## NaCu2O2 (Pnma)
r²SCAN+U results
bulk modulus K: 74 GPa

## Ca2Mg7Al3P9 (P6_3)
r2SCAN meta-GGA results
bulk modulus K: 62 GPa

## B2O3-I
derived from diffusion Monte Carlo on cohesion (with LDA's fixed nodes) and from the RPA on formation and cohesion (on r²SCAN's orbitals) results
cohesive-energy deficit in the random-phase approximation (RPA): 0.44 eV/atom

## V(AsO4)F (C2/c)
r²SCAN+U+rVV10 results
theoretical density: 3.91 g/cc
E_hull (compound itself excluded from the hull): 23 meV/atom

## ScMo3Mn2Ru6Ga4 (R-3m)
r2SCAN meta-GGA results
modulus of rigidity (G): 88 GPa
E-modulus: 232 GPa

## La2Ge2VN5 (Cmc2_1)
r2SCAN meta-GGA results
net magnetization: 0.0 μB/atom

## Ta2VBi (P4/nmm)
r²SCAN+rVV10 results
atomic volume: 21 Å³/atom

## MnFe3In4O12 (P2_1/m)
r²SCAN+U+rVV10 results
net magnetization: 0.0 μB/atom

## Fe9F31 (R3)
r²SCAN+U results
net magnetization: 0.1 μB/atom

## SrZn2AsP (I4mm)
r2SCAN meta-GGA results
calculated smallest direct band-gap energy Eg,dir: 0.85 eV

## Sr2Fe2AsO3 (P4/nmm)
r2SCAN meta-GGA results
E_form: -2.0 eV/atom

## Cs4BaI6 (R-3c), (01-12) surface
r2SCAN meta-GGA results
surface energy: 0.1 J/m2

## Ca3TiO5 (R-3m)
r2SCAN meta-GGA results
atomic volume: 14 Å³/atom

## CO2 (P42/mnm)
HSE06 hybrid DFT results
calculated smallest direct band-gap energy Eg,dir: 8.96 eV

## monoclinic V2O3
r²SCANh results
atomic volume: 10 Å³/atom
experiment: volume 10.01 Å³/atom (diffraction)

## GdBiO3 (Cc)
r2SCAN meta-GGA results
E_form: -2.4 eV/atom